Computed values

DFT (LDA) predicts that As in C2/m, monoclinic has a V/N of 19.2 Å^3/atom. As measured, As (R-3m) has a volume of 21.53 Å³/atom (diffraction).